First-principles data

compound; symmetry; theory; remark; result; experimental value
CrLiGe2O6; #14; optB86b-vdW; -; "lattice parameter along the a axis 9.613 Å; cell length b 8.720 Å; c-axis lattice parameter 5.338 Å; angle β between lattice vectors a and c 103.07 degrees"; a = 9.792, b = 8.715, c = 5.335 Å (monoclinic pyroxene, low-temperature, 2 K, neutron powder diffraction, on the paper's own axes)
Pb5Ge3O11; #143; optB88-vdW; -; "lattice parameter along the a axis 10.308 Å; c-axis lattice parameter 10.783 Å"; a = 10.19, c = 10.624 Å (ferroelectric, trigonal P3)
Mo2BC; #63; AM05; -; "lattice parameter along the a axis 3.071 Å; cell length b 17.310 Å; c-axis lattice parameter 3.047 Å"; -
C40 CrSi2; #180; revPBE; -; "lattice parameter along the a axis 4.425 Å; c-axis lattice parameter 6.387 Å"; a = 4.42, c = 6.35 Å (C40)
L12 Rh3Zr; -; vdW-DF3-opt2; -; lattice parameter along the a axis 3.929 Å; a = 3.927 Å (Cu3Au type)
orthorhombic SiSe2; -; r2SCANh; -; "lattice parameter along the a axis 6.223 Å; cell length b 10.059 Å; c-axis lattice parameter 5.867 Å"; a = 5.76, b = 6.03, c = 9.76 Å (diffraction, on the paper's own axes)
FeKO2; #61; RPBE; -; "lattice parameter along the a axis 5.742 Å; cell length b 11.520 Å; c-axis lattice parameter 16.285 Å"; a = 5.577, b = 11.227, c = 15.89 Å (diffraction, on the paper's own axes)
Tl2CeP2S7; P21/c; vdW-DF2; -; "lattice parameter along the a axis 9.749 Å; cell length b 6.987 Å; c-axis lattice parameter 21.521 Å; angle β between lattice vectors a and c 109.00 degrees"; -
ZrCuRbSe3; #63; B3LYP; -; "lattice parameter along the a axis 3.993 Å; cell length b 15.695 Å; c-axis lattice parameter 10.413 Å"; a = 3.895 Å (single crystal, 293 K, single-crystal X-ray diffraction, on the paper's own axes)
pyrite-type RuS2; -; B3LYP; -; lattice parameter along the a axis 5.708 Å; a = 5.59 Å (laurite, natural crystal, X-ray diffraction)
Na2Ta4O11; R-3c; vdW-DF-cx; -; "lattice parameter along the a axis 6.209 Å; c-axis lattice parameter 36.784 Å"; a = 6.208, c = 36.659 Å (hexagonal)
La3CuO2S3; Pnma; rev-vdW-DF2; -; "lattice parameter along the a axis 14.009 Å; cell length b 3.925 Å; c-axis lattice parameter 12.480 Å"; a = 14.032, b = 3.934, c = 12.521 Å (diffraction, on the paper's own axes)
Co2ZnO4; #227; HSEsol; -; lattice parameter along the a axis 7.978 Å; a = 8.047 Å (spinel)
Cs2Hg3S4; Ibam; SCAN; -; "lattice parameter along the a axis 6.290 Å; cell length b 11.875 Å; c-axis lattice parameter 14.401 Å"; a = 6.278, b = 11.601, c = 14.431 Å (293 K, diffraction, on the paper's own axes)
K2Hg3Sn2S8; Aea2; optB88-vdW; -; "lattice parameter along the a axis 19.744 Å; cell length b 10.018 Å; c-axis lattice parameter 8.439 Å"; a = 19.563, b = 9.853, c = 8.467 Å (293 K, diffraction, on the paper's own axes)
Co2B; #140; BEEF-vdW; -; "lattice parameter along the a axis 4.978 Å; c-axis lattice parameter 4.287 Å"; a = 5.016, c = 4.22 Å (diffraction)
Fe2LuO4; #166; RPBE; -; "lattice parameter along the a axis 3.463 Å; c-axis lattice parameter 25.623 Å"; a = 3.433 Å ((1,1)-type)
L12 Cu3Pd; -; r2SCANh; -; lattice parameter along the a axis 3.676 Å; a = 3.662 Å (α', ordered Cu3Au type)
Sn2P2S6; Pc; RPBE; it relaxed far from the starting structure; "lattice parameter along the a axis 6.851 Å; cell length b 9.094 Å; c-axis lattice parameter 14.298 Å; angle β between lattice vectors a and c 125.17 degrees"; a = 6.523 Å (293 K, X-ray powder diffraction, on the paper's own axes)
Be12Ti; #139; DFT-r2SCAN; -; "lattice parameter along the a axis 7.320 Å; c-axis lattice parameter 4.157 Å"; a = 7.35, c = 4.19 Å (D2b, alternative cell to larger D2a cell)
InO3H3; #148; rVV10; -; "lattice parameter along the a axis 11.444 Å; c-axis lattice parameter 6.930 Å"; -
scheelite WSrO4; #88; DFT-r2SCAN; -; "lattice parameter along the a axis 5.431 Å; c-axis lattice parameter 11.930 Å"; a = 5.414, c = 11.93 Å (powder, X-ray diffraction)
chalcopyrite-type ZnSiP2; -; BLYP; -; "lattice parameter along the a axis 5.503 Å; c-axis lattice parameter 10.705 Å"; a = 5.4, c = 10.44 Å
zincite (ZnO); -; RPBE; -; "lattice parameter along the a axis 3.318 Å; c-axis lattice parameter 5.353 Å"; a = 3.25 Å (wurtzite, bulk)
V5Si3; #140; r2SCAN+D3; -; "lattice parameter along the a axis 9.298 Å; c-axis lattice parameter 4.665 Å"; a = 9.428, c = 4.756 Å (tetragonal, W5Si3 type, high-temperature phase)
inverse Heusler GaCoFe2; -; optB88-vdW; -; lattice parameter along the a axis 5.713 Å; -
AlBr3; #14; optB88-vdW; -; "lattice parameter along the a axis 7.500 Å; cell length b 6.895 Å; c-axis lattice parameter 10.074 Å; angle β between lattice vectors a and c 96.77 degrees"; -
D022 VAl3; I4/mmm; r2SCAN+D4; -; "lattice parameter along the a axis 3.733 Å; c-axis lattice parameter 8.214 Å"; a = 3.78, c = 8.322 Å (tetragonal)
Ca2Ta2O7; C2; r2SCAN+D3; -; "lattice parameter along the a axis 12.682 Å; cell length b 7.356 Å; c-axis lattice parameter 42.363 Å; angle β between lattice vectors a and c 95.68 degrees"; -
WB4; #194; PBE+D3; -; "lattice parameter along the a axis 2.929 Å; c-axis lattice parameter 10.946 Å"; -
FeOCl; #59; vdW-DF2; -; "lattice parameter along the a axis 3.485 Å; cell length b 3.697 Å; c-axis lattice parameter 8.064 Å"; a = 3.302, b = 3.78, c = 7.917 Å (diffraction, on the paper's own axes)
ThCr2Si2-type Pd2LaAs2; -; optB86b-vdW; -; "lattice parameter along the a axis 4.321 Å; c-axis lattice parameter 10.404 Å"; -